Simulation summary

cubic cesium manganese fluoride
functional: PBEsol
net magnetic moment μ: 0.00 μB/atom

Li2IrOsO6 [No. 148]
functional: PBE
crystal density: 8.130 g cm⁻³
⟨dNN⟩: 1.922 Å
length of lattice vector a: 5.126 Å
c-axis lattice parameter: 13.26 Å
mean bond length between the Os site and its 6 nearest neighbours: 1.936 Å

ZnGaPS [R3m], -1.5% biaxial strain in the (0001) plane
functional: r2SCAN
total energy per atom referenced to zero strain: 5.711 meV per atom
mean in-plane stress (negative in compression): -2.951 GPa

Na3VO4 [I-42m], +2.4% biaxial strain in the (001) plane
functional: PBEsol
V/N: 15.1 Å³/atom

La2SSe2 [No. 187]
functional: PBE
Debye temperature from elastic constants: 158.3 K

La2RuAlO6 [No. 123], at 4 GPa
functional: r2SCAN
remark: doubtful
largest atomic spin magnetic moment: 0.581 Bohr magnetons

titanium diselenide, sheet
functional: r2SCAN
remark: doubtful
WF: 5.42 eV

Hg6Si2O7 [C2/m], -0.5% uniaxial strain along [010]
functional: PBE
calculated min. direct gap: 1.790 eV

Ru3Ir [P-3m1], -2% biaxial strain in the (11-20) plane
functional: r2SCAN
N(E) within ~0.2 eV of EF: 0.768 states/eV per atom
total energy per atom referenced to zero strain: 26.65 meV per atom
mean in-plane stress (negative in compression): -15.65 GPa

2H-SiC [P63mc], +1.2% biaxial strain in the (10-10) plane
functional: AM05
V/N: 10.7 Å³/atom
experimental value: unstrained SiC (P63mc): volume = 10.34 Å³/atom (diffraction)

ZrTaC2 [No. 123]
functional: r2SCAN
electronic DOS g(EF): 0.271 states/eV per atom
Fermi velocity averaged over the Fermi surface: 7.996 10⁵ m/s
G_VRH: 205.8 GPa
E_Hill: 496.9 GPa
elastic modulus C11: 543.8 GPa
elastic modulus C12: 177.6 GPa

CdZnSeTe [No. 156], +2.4% uniaxial strain along [11-20]
functional: PBEsol
total energy per atom referenced to zero strain: 1.930 meV per atom
uniaxial stress σ (positive in tension): 0.996 GPa

Ti3ReS8 [No. 187]
functional: optB86b-vdW
remark: doubtful: it includes the strain energy of another functional's geometry
formation energy: -1.12 eV atom⁻¹

TiNbV2N4 [No. 156], -4.5% biaxial strain in the (0001) plane
functional: PBE
V/N: 11.1 Å³/atom

ScAl2B2N5 [No. 160]
functional: PBEsol
average electron effective mass: 2.05 mₑ

iron orthosilicate [No. 42]
functional: LDA
net magnetic moment μ: 0.00 μB/atom

ZnSiO3 [Ibam], -1% biaxial strain in the (100) plane
functional: PBE0@PBE
calculated band gap: 6.31 eV

HfSSe, sheet, -1.6% uniaxial strain along a shortest lattice vector
functional: SevenNet-0 (machine-learned potential)
remark: without LO-TO splitting
highest phonon wavenumber at q = 0 (without LO–TO splitting): 301 cm^-1

fcc tin
functional: r2SCAN
V/N: 27.4 Å³/atom
experimental value: Sn (I41/amd): volume = 27.05 Å³/atom (diffraction)

GeSi2O6 [No. 21], -2.25% biaxial strain in the (001) plane
functional: LDA
V/N: 13.8 Å³/atom

NaNbS2 [P63/mmc]
functional: PBEsol
length of lattice vector a: 3.375 Å
c-axis lattice parameter: 14.18 Å
crystal density: 4.274 g cm⁻³
⟨dNN⟩: 2.562 Å
minimum distance from Nb to its nearest neighbors: 2.485 Å
longest Nb bond length in the first coordination shell: 2.485 Å
experimental value: a = 3.336, c = 14.52 Å

wurtzite AlN [P63mc], on the lattice of GaN
functional: GW (G0W0@PBE)
calculated band gap: 5.06 eV
experimental value: unstrained AlN (wurtzite, P63mc): band gap = 6.2 eV (298 K)

Au6BSi2 [P-62m]
functional: SevenNet-0 (machine-learned potential)
V/N: 17.5 Å³/atom

NbV3O8 [No. 65]
functional: MACE-MPA-0 (machine-learned potential)
frequency of the lowest Γ-point optical mode (negative values denote imaginary frequencies): 53.43 cm^-1